DFT results

rhombohedral Ta3NbO6 [R-3, #148] by r²SCAN -> formation enthalpy -2.55 eV per atom
Pd2SeSCl2 [Cm] by r2SCAN+rVV10 -> formation enthalpy -0.52 eV per atom
tetragonal LiN [P4/mmm, #123] by r²SCAN -> formation enthalpy -0.33 eV per atom
orthorhombic LaLuS3 [Cmcm, #63] by r²SCAN -> shear modulus 39 GPa, elastic modulus (E) 101 GPa
rhombohedral NaTaO3 [R-3, #148] by r²SCAN -> bulk elastic modulus 90 GPa
rhombohedral AgBiSe2 by HSEsol -> computed band gap E_g 0.62 eV [experiment: AgBiSe2 (P-3m1): band gap = 0.6 eV (at an unstated temperature)]
cubic KPdF3 [Pm-3m, #221] by r²SCAN -> maximum magnetic moment on an individual atom 1.46 μB, saturation magnetization 0.29 T
tetragonal KCuZnS2 [I-4m2, #119] by HSE06 -> computed E_g (direct) 2.51 eV